How well do first-principles methods describe EuAu2Ge2 (I4/mmm)?

Lattice constant a. Calculations give 4.419 Å with PBEsol. Measurements give 4.473 Å (single crystal, single-crystal X-ray diffraction).

Lattice constant c. Calculations give 10.34 Å with PBEsol. Experiment gives 10.34 Å (single crystal, single-crystal X-ray diffraction).